First-principles data

Compound  Symmetry  Case  Method  Result  expt.
LiAgB₂C₂  P3̄m1  -  PET-OMat-S (machine-learned potential)  elastic constant C11 560.0 GPa; elastic constant C12 101.9 GPa; elastic constant C13 45.81 GPa; elastic constant C33 177.6 GPa; elastic constant C44 -57.27 GPa  -
paraelectric LiNbO3  R-3c  -  mBJ  computed smallest direct gap 3.334 eV  LiNbO3 (R3c): smallest direct gap 4.3 eV (single crystal, 298 K, direct transition)
NiCu  Pm3̄m  -  LDA  formation energy 0.09 eV per atom  -
CdSnCl6  -  sheet  PBE  mean in-plane Young's modulus of the sheet 14.19 N/m  -
VPtTe₄  P2/m  +1.5% uniaxial strain along [001]  LDA  density of states within about 0.2 eV of the Fermi level 0.642 states/eV per atom; spin polarisation near the Fermi level 52.07 %; largest spin moment on one atom 1.613 μB  -
Pb₃ZrTi₂O₉  Cm  +1% biaxial strain in the (001) plane, other dimensions held  WC  computed band gap 2.18 eV  -
TiRuNi₂Si₈  Cmmm  -  PBE  density of states within about 0.4 eV of the Fermi level 0.323 states/eV per atom  -
SrSnTi₂O₆  P4/mmm  -  PBEsol  volume 11.9 Å³ per atom  -
B35 iron germanide  -  no spin  PBEsol  lattice constant a 4.928 Å; lattice constant c 3.867 Å; density 7.868 g/cm³; mean distance to the nearest neighbour 2.411 Å  FeGe (P6/mmm): a = 5.002, c = 4.055 Å
GeSb₂S₄  R3m  +1% uniaxial strain along [0001]  LAK  mean electron effective mass 0.28 electron masses  -
ordered Hf₀.₂₅Zr₀.₇₅C  Pm3̄m  -2.4% biaxial strain in the (110) plane  PET-OMat-S (machine-learned potential)  energy relative to the unstrained cell 23.44 meV/atom; mean in-plane stress, positive in tension -12.67 GPa  -
ordered MoVS₃.₅Se₀.₅  Pm  -  PBE+D3(BJ)  density of states within about 0.4 eV of the Fermi level 0.314 states/eV per atom; spin polarisation near the Fermi level -20.82 %; largest spin moment on one atom 0.685 μB  -